Simulation summary

Zr3Ga2Ge3Te [No. 59] by a learned potential, on a structure that the potential relaxed and DFT didn't => volume of the MLFF-optimized structure without DFT optimization 19.02 Å3/atom, MLFF formation energy E_form of the MLFF-optimised structure without DFT re-optimisation -0.717 eV/atom, energy relative to competing phases from a machine-learning potential, on a geometry optimized with the potential but not with DFT 22 meV atom⁻¹
LaNiO4 [No. 2] by a learned potential, on a structure that the potential relaxed and DFT didn't => volume of the MLFF-optimized structure without DFT optimization 12.62 Å3/atom, MLFF formation energy E_form of the MLFF-optimised structure without DFT re-optimisation -1.909 eV/atom, energy relative to competing phases from a machine-learning potential, on a geometry optimized with the potential but not with DFT 195 meV atom⁻¹
Ru5PbSi4 [No. 139] by a learned potential, on a structure that the potential relaxed and DFT didn't => volume of the MLFF-optimized structure without DFT optimization 14.06 Å3/atom, MLFF formation energy E_form of the MLFF-optimised structure without DFT re-optimisation -0.396 eV/atom, energy relative to competing phases from a machine-learning potential, on a geometry optimized with the potential but not with DFT 128 meV atom⁻¹
Y4N2Te3 [Pnma] by a learned potential, on a structure that the potential relaxed and DFT didn't => volume of the MLFF-optimized structure without DFT optimization 24.74 Å3/atom, MLFF formation energy E_form of the MLFF-optimised structure without DFT re-optimisation -1.759 eV/atom, energy relative to competing phases from a machine-learning potential, on a geometry optimized with the potential but not with DFT 28 meV atom⁻¹
MnNb2O6 [No. 14] by a learned potential, on a structure that the potential relaxed and DFT didn't => volume of the MLFF-optimized structure without DFT optimization 11.55 Å3/atom, MLFF formation energy E_form of the MLFF-optimised structure without DFT re-optimisation -2.707 eV/atom, energy relative to competing phases from a machine-learning potential, on a geometry optimized with the potential but not with DFT 60 meV atom⁻¹ [experimental value: MnNb2O6 (Pbcn): volume 11.73 Å³/atom (diffraction)]
Sc4HfTiC5 [Cm] by a learned potential, on a structure that the potential relaxed and DFT didn't => volume of the MLFF-optimized structure without DFT optimization 13.60 Å3/atom, MLFF formation energy E_form of the MLFF-optimised structure without DFT re-optimisation -0.694 eV/atom, energy relative to competing phases from a machine-learning potential, on a geometry optimized with the potential but not with DFT 83 meV atom⁻¹
KSr4P2OI [No. 140] by a learned potential, on a structure that the potential relaxed and DFT didn't => volume of the MLFF-optimized structure without DFT optimization 29.39 Å3/atom, MLFF formation energy E_form of the MLFF-optimised structure without DFT re-optimisation -1.612 eV/atom, energy relative to competing phases from a machine-learning potential, on a geometry optimized with the potential but not with DFT 150 meV atom⁻¹
CsPdPt [R-3m] by a learned potential, on a structure that the potential relaxed and DFT didn't => volume of the MLFF-optimized structure without DFT optimization 30.06 Å3/atom, MLFF formation energy E_form of the MLFF-optimised structure without DFT re-optimisation 0.343 eV/atom, energy relative to competing phases from a machine-learning potential, on a geometry optimized with the potential but not with DFT 386 meV atom⁻¹
Ni2BeSi [No. 123] by a learned potential, on a structure that the potential relaxed and DFT didn't => volume of the MLFF-optimized structure without DFT optimization 9.86 Å3/atom, MLFF formation energy E_form of the MLFF-optimised structure without DFT re-optimisation -0.422 eV/atom, energy relative to competing phases from a machine-learning potential, on a geometry optimized with the potential but not with DFT 96 meV atom⁻¹
Ca7GdOF15 [No. 6] by a learned potential, on a structure that the potential relaxed and DFT didn't => volume of the MLFF-optimized structure without DFT optimization 12.40 Å3/atom, MLFF formation energy E_form of the MLFF-optimised structure without DFT re-optimisation -4.174 eV/atom, energy relative to competing phases from a machine-learning potential, on a geometry optimized with the potential but not with DFT 75 meV atom⁻¹
Hf2TiNb4C5 [No. 2] by a learned potential, on a structure that the potential relaxed and DFT didn't => volume of the MLFF-optimized structure without DFT optimization 13.03 Å3/atom, MLFF formation energy E_form of the MLFF-optimised structure without DFT re-optimisation -0.779 eV/atom, energy relative to competing phases from a machine-learning potential, on a geometry optimized with the potential but not with DFT 52 meV atom⁻¹
Cu2VO4 [No. 70] by a learned potential, on a structure that the potential relaxed and DFT didn't => volume of the MLFF-optimized structure without DFT optimization 11.79 Å3/atom, MLFF formation energy E_form of the MLFF-optimised structure without DFT re-optimisation -1.458 eV/atom, energy relative to competing phases from a machine-learning potential, on a geometry optimized with the potential but not with DFT 70 meV atom⁻¹
Ba3Sr2Sc4WO13 [No. 123] by a learned potential, on a structure that the potential relaxed and DFT didn't => volume of the MLFF-optimized structure without DFT optimization 14.27 Å3/atom, MLFF formation energy E_form of the MLFF-optimised structure without DFT re-optimisation -3.334 eV/atom, energy relative to competing phases from a machine-learning potential, on a geometry optimized with the potential but not with DFT 105 meV atom⁻¹
Na2Pd6Si [No. 225] by a learned potential, on a structure that the potential relaxed and DFT didn't => volume of the MLFF-optimized structure without DFT optimization 16.34 Å3/atom, MLFF formation energy E_form of the MLFF-optimised structure without DFT re-optimisation -0.284 eV/atom, energy relative to competing phases from a machine-learning potential, on a geometry optimized with the potential but not with DFT 56 meV atom⁻¹
Sc2Co2I [No. 194] by a learned potential, on a structure that the potential relaxed and DFT didn't => volume of the MLFF-optimized structure without DFT optimization 20.03 Å3/atom, MLFF formation energy E_form of the MLFF-optimised structure without DFT re-optimisation -0.498 eV/atom, energy relative to competing phases from a machine-learning potential, on a geometry optimized with the potential but not with DFT 158 meV atom⁻¹
BaCu2O4 [No. 128] by a learned potential, on a structure that the potential relaxed and DFT didn't => volume of the MLFF-optimized structure without DFT optimization 15.53 Å3/atom, MLFF formation energy E_form of the MLFF-optimised structure without DFT re-optimisation -1.368 eV/atom, energy relative to competing phases from a machine-learning potential, on a geometry optimized with the potential but not with DFT 61 meV atom⁻¹
MgW2N3 [No. 194] by a learned potential, on a structure that the potential relaxed and DFT didn't => volume of the MLFF-optimized structure without DFT optimization 9.78 Å3/atom, MLFF formation energy E_form of the MLFF-optimised structure without DFT re-optimisation -0.661 eV/atom, energy relative to competing phases from a machine-learning potential, on a geometry optimized with the potential but not with DFT 95 meV atom⁻¹
Hf16Ni31InAl16 [I-4m2] by a learned potential, on a structure that the potential relaxed and DFT didn't => volume of the MLFF-optimized structure without DFT optimization 14.05 Å3/atom, MLFF formation energy E_form of the MLFF-optimised structure without DFT re-optimisation -0.605 eV/atom, energy relative to competing phases from a machine-learning potential, on a geometry optimized with the potential but not with DFT 39 meV atom⁻¹
BaLaZr3Ru2PbS [No. 129] by a learned potential, on a structure that the potential relaxed and DFT didn't => volume of the MLFF-optimized structure without DFT optimization 24.59 Å3/atom, MLFF formation energy E_form of the MLFF-optimised structure without DFT re-optimisation -0.997 eV/atom, energy relative to competing phases from a machine-learning potential, on a geometry optimized with the potential but not with DFT 47 meV atom⁻¹
La4Cu2Ga2Si2BrF [R3m] by a learned potential, on a structure that the potential relaxed and DFT didn't => volume of the MLFF-optimized structure without DFT optimization 22.67 Å3/atom, MLFF formation energy E_form of the MLFF-optimised structure without DFT re-optimisation -1.260 eV/atom, energy relative to competing phases from a machine-learning potential, on a geometry optimized with the potential but not with DFT 37 meV atom⁻¹
Hf4VC4N [No. 12] by a learned potential, on a structure that the potential relaxed and DFT didn't => volume of the MLFF-optimized structure without DFT optimization 11.64 Å3/atom, MLFF formation energy E_form of the MLFF-optimised structure without DFT re-optimisation -1.113 eV/atom, energy relative to competing phases from a machine-learning potential, on a geometry optimized with the potential but not with DFT 87 meV atom⁻¹
Ti7PNS15 [No. 160] by a learned potential, on a structure that the potential relaxed and DFT didn't => volume of the MLFF-optimized structure without DFT optimization 20.25 Å3/atom, MLFF formation energy E_form of the MLFF-optimised structure without DFT re-optimisation -1.132 eV/atom, energy relative to competing phases from a machine-learning potential, on a geometry optimized with the potential but not with DFT 125 meV atom⁻¹